Compound, Space group, Case, Theory, Remark, Result, measured
cubic disilver oxide, Pn3̄m, -, PET-OMAD-S (machine-learned potential), -, elastic constant C11 79.57 GPa; elastic constant C12 86.67 GPa; elastic constant C44 -2.71 GPa, -
YCd3, Fm-3m, at 1 GPa, r2SCAN meta-GGA, -, volume 22.3 Å³ per atom, YCd3 (Fm-3m) at ambient pressure: volume 25.45 Å³/atom (diffraction)
SnGe₄Si, P3m1, -, r2SCAN meta-GGA, -, formation energy 0.07 eV per atom, -
TiNbSiGe, Pmm2, -, DFT (PBEsol), -, formation energy -0.47 eV per atom, -
Sn3GeO8, C2/m, -3% biaxial strain in the (001) plane, DFT (PBE), -, theoretical band gap 1.43 eV, -
GeBiSbS4, -, "sheet, +0.8% biaxial strain in its plane", PW91, doubtful, ionization energy 5.93 eV, -
C49 hafnium disilicide, Cmcm, -, DFT-LDA, -, density of states within about 0.2 eV of the Fermi level 0.215 states/eV per atom, -
TaTiO₄, Cmmm, "biaxially strained by +1% in the (100) plane, cell otherwise fixed", SevenNet-0 (machine-learned potential), -, "energy relative to the unstrained cell 3.250 meV/atom; mean in-plane stress, positive in tension 4.407 GPa", -
Al₂CuInO₄, P6̄m2, -, MACE-MPA-0 (machine-learned potential), -, shear modulus (Hill average) 76.00 GPa; Young's modulus (Hill average) 193.8 GPa; elastic constant C11 270.7 GPa; elastic constant C12 96.14 GPa; elastic constant C13 42.73 GPa; elastic constant C33 392.9 GPa, -
Co₂RuTa, P4/mmm, -, SevenNet-0 (machine-learned potential), -, lowest optical phonon at the zone centre (negative if imaginary) 74.47 cm⁻¹, -
HfZrS4, -, sheet, DFT (PBE), -, hole mass (harmonic mean over directions) 0.263 m_e, -
CoSi₂ (cobalt disilicide), I4/mmm, -, MACE-MPA-0 (machine-learned potential), -, formation energy -0.10 eV per atom, CoSi2 (Fm-3m): formation enthalpy -24.6 kcal/mol (298 K)